formula  symmetry  theory  formation energy [eV per atom]  measured
O3 Sr1  Aea2  DFT-r2SCAN  -1.51  -
gadolinium tritelluride (GdTe3)  Cmcm  r²SCAN+rVV10  -1.09  formation enthalpy = -385.9 kJ/mol (298 K, EMF of concentration cells against a GdTe electrode)
Bi1 F4  I4/mmm  r²SCAN+rVV10  -2.15  -
O8 V3 Zn2  C2/m  r²SCAN+U  -2.20  -
CaYRh2Zn  Imm2  DFT-r2SCAN  -0.66  -
alpha-P3N5  C2/c  DFT-r2SCAN  -0.42  P3N5 (phase not stated): formation enthalpy = -71.4 kcal/mol (relative to white phosphorus)
Na2S2O3  P21/c  DFT-r2SCAN  -1.58  formation enthalpy = -1117 kJ/mol (monoclinic, 298 K)
Cr1 Cu2 S4  I-42m  r²SCAN+rVV10  -0.43  -
ordered GeTe0.5Se0.5  Pmc21  r²SCAN+rVV10  -0.09  -
SrMn4O8  C2/m  r²SCAN+U  -2.17  -
ThOS  P4/nmm  DFT-r2SCAN  -3.36  -
Mg2 Mn1 O6 Te1  R3  r²SCAN+U  -2.20  -